Simulation summary

At the PET-OMat-S (machine-learned potential) level, As3 Cd2 Rb5 (space group I4/mmm) (remark: without LO-TO splitting) shows a top zone-centre optical mode of 137 cm-1. According to DFT-LDA, Al2 Bi1 La1 O6 (space group R32) (remark: without LO-TO splitting) has a top zone-centre optical mode of 758 cm-1. At the r2SCAN meta-GGA level, Al3GaO6 (space group Cm) (+3% biaxial strain in the (010) plane) (remark: without LO-TO splitting) shows a top zone-centre optical mode of 766 cm-1. At the PBE+D3(BJ) level, Ba1 I1 P1 Pb1 (space group Pmm2) (remark: without LO-TO splitting) shows a top zone-centre optical mode of 263 cm-1. At the DFT (PBEsol) level, Ca2AuAs (space group Fm-3m) (+1.5% biaxial strain in the (110) plane) (remark: without LO-TO splitting) shows a top zone-centre optical mode of 196 cm-1. At the DFT (PBE) level, hexagonal molybdenum monophosphide (at p = 10 GPa) (remark: without LO-TO splitting) shows a top zone-centre optical mode of 426 cm-1. As measured, MoP (P-6m2) at ambient pressure has a highest zone-centre phonon of 409 cm⁻¹ (single crystal, Raman at room temperature). According to DFT (PBEsol), Pd1 Pt1 Zn2 (space group Pmmm) (remark: without LO-TO splitting) has a top zone-centre optical mode of 210 cm-1. According to PET-OMat-S (machine-learned potential), Mg1 Ni1 S2 (space group Fd-3m) (remark: without LO-TO splitting) has a top zone-centre optical mode of 311 cm-1. According to SevenNet-l3i5 (machine-learned potential), Ge1 Hf1 O4 (space group Cmmm) (remark: without LO-TO splitting) has a top zone-centre optical mode of 758 cm-1. According to PET-OMat-S (machine-learned potential), wurtzite indium(III) phosphide (space group P63mc) (remark: without LO-TO splitting) has a top zone-centre optical mode of 312 cm-1. Experiment gives InP (zinc blende (B3), F-43m) a highest zone-centre phonon of 306.9 cm⁻¹ (confocal micro-Raman). At the vdW-DF-cx level, C1 Cu2 N2 (space group I4/mmm) (biaxially strained by -0.75% in the (100) plane) (remark: without LO-TO splitting) shows a top zone-centre optical mode of 1948 cm-1. According to DFT (PBE), Al1 Ga3 (space group I4/mmm) (at p = 8 GPa) (remark: without LO-TO splitting) has a top zone-centre optical mode of 244 cm-1.